Compound, Symmetry, System, experiment, Theory, Remark, Result
hafnium carbide (HfC), P63mc, -, -, PET-OMAD-S (machine-learned potential), -, volume per atom 14.5 Å^3/atom
Li2Ge2TaNbO10, P21/m, -, -, GGA-PBE, -, mean Nb–neighbor distance (5 nearest neighbors) 1.962 Å; mean Ta–neighbor distance (5 nearest neighbors) 1.967 Å
wurtzite aluminum arsenide(10-10) surface, -, slab thickness = 14.0 Å, AlAs (F-43m): electron affinity 3.5 eV (approximate value), HSE03, -, electron affinity (EA) 3.65 eV
GeSi2N4, Imma, "O substituting for N (next to 1 Ge and 3 Si), 1 in 16", -, PBE+D3, doubtful: it includes the strain energy of another functional's geometry, ΔE_sub -0.72 eV
Ge7Si5, Cm, "neutral V_Si (site 4 of 5), Si-rich limit, 36-atom supercell", -, DFT-LDA, doubtful: it includes the strain energy of another functional's geometry, E_form 3.03 eV
Ni6Co(100) surface, C2/m, slab thickness = 14.9 Å, -, r2SCAN meta-GGA, -, calculated energy gap 0.00 eV
gallium nitride (GaN), -, "Al_Ga, 1 in every 18 substituted", "undoped GaN (2H, P63mc): band gap 3.44 eV (direct)", HSE06@PBE, -, calculated widest band gap in the vicinity of the Fermi level 3.342 eV; calculated energy gap between occupied and unoccupied states 3.342 eV
In2GaAs3, Imm2, "(100) surface, 8.4 Å film", -, DFT-LDA, -, E_vac − E_VBM 4.98 eV
Si2C3, C2/m, "(001) surface, 8.4 Å film", -, GGA-PBEsol, -, WF 5.36 eV
Pb2SeTe, R-3m, "(11-20) surface, 4.5 Å film", -, GGA-PBE, -, E_surf 0.18 J/m²
NiPtGeSi, -, "(010) film, ~12 Å thick, outermost Pt replaced by Pd", -, WC, -, WF 4.37 eV
breithauptite (nickel antimonide), P63/mmc, "Fe_Ni, Fe doping level: 6.25%", -, GGA-PBEsol, -, mean density of states in a window of roughly ±0.4 eV centred on EF 0.541 states/eV per atom; spin polarization ratio near the Fermi energy -2.89 %; total magnetization of the cell 0.951 Bohr magnetons; max. atomic spin moment ms 0.766 Bohr magnetons
NbTaCN(010) surface, Cm, slab thickness = 7.5 Å, -, GGA-PBE, -, mean nearest-neighbour distance 2.138 Å; extent of the slab's atomic coordinates along the surface normal 5.825 Å; minimum atomic pair distance r_min 1.999 Å
ordered WS1.5Te0.5, Pmn21, "sheet, number of layers: 2", -, PET-OMAD-S+D3(BJ) (machine-learned potential), -, cleaving energy 0.96 J/m²
Ga6WTi, C2/m, -, -, PET-MAD-S 1.6 (machine-learned potential), -, K0 122 GPa
AlTlPAs, Pmm2, "Si_P, 1 in every 8 substituted", -, GGA-PBEsol, -, calculated energy gap between occupied and unoccupied states 0.000 eV
ilmenite-type ZnSnO3, R-3, -, -, GGA-PBEsol, -, mean electronic dielectric constant ε∞ 4.806; long-wavelength index of refraction (isotropic average) 2.192
ZnO, P42/mnm, "(100) surface, 11.1 Å film", ZnO (P63mc): ionisation energy 7.82 eV (photothreshold), DFT-LDA, -, E_vac − E_VBM 5.95 eV
Ni2RuSi6(001) surface, Immm, slab thickness = 5.8 Å, -, PET-OMat-S (machine-learned potential), -, E_surf 1.49 J/m²
PbP6, P-1, -, -, rev-vdW-DF2, -, calculated energy gap 0.00 eV
galena (PbS), Fm-3m, "(110) surface, 10.6 Å film", -, LDA (VWN), doubtful: it includes the strain energy of another functional's geometry, E_surf 0.65 J/m²
MoPO5, P4/n, -, -, r2SCAN meta-GGA, -, max. atomic spin moment ms 0.872 Bohr magnetons
3C-silicon carbide(110) surface, -, "hydrogen-terminated film, 9.2 Å thick", bulk SiC (F-43m): band gap 2.3 eV, WC, -, calculated energy gap 1.95 eV
AlGa2In2As5, R3m, -, -, r2SCAN meta-GGA, -, calculated minimum vertical band gap 0.253 eV
ordered Ca0.5Sr0.5O2(100) surface, I422, slab thickness = 12.1 Å, -, GGA-PBEsol, -, E_surf 1.01 J/m²
chalcopyrite copper gallium sulfide, I-42d, -, volume 18.72 Å³/atom (diffraction), PET-OMat-S (machine-learned potential), -, volume per atom 19.1 Å^3/atom
K2AgSbCl6, Fm-3m, -, -, GGA-PBE, -, electron effective mass m* 0.36 m0
LaRu3Si2, P6/mmm, "Ga substituting for Si, 25% Ga", -, PW91, -, mean density of states in a window of roughly ±0.4 eV centred on EF 0.899 states/eV per atom
IrCoW, Imma, -, -, PET-OMat-S (machine-learned potential), -, ΔEf 0.04 eV atom⁻¹
NiCoTiSi6, I4mm, -, -, PET-OMat-S (machine-learned potential), -, volume per atom 14.2 Å^3/atom
thortveitite-type cadmium pyroarsenate(110) surface, -, slab thickness = 16.4 Å, -, GGA-PBEsol, -, mean nearest-neighbour distance 1.802 Å; extent of the slab's atomic coordinates along the surface normal 15.49 Å; minimum atomic pair distance r_min 1.692 Å
Si4H, -, sheet, -, HSE06@PBE, -, electron affinity (EA) 3.50 eV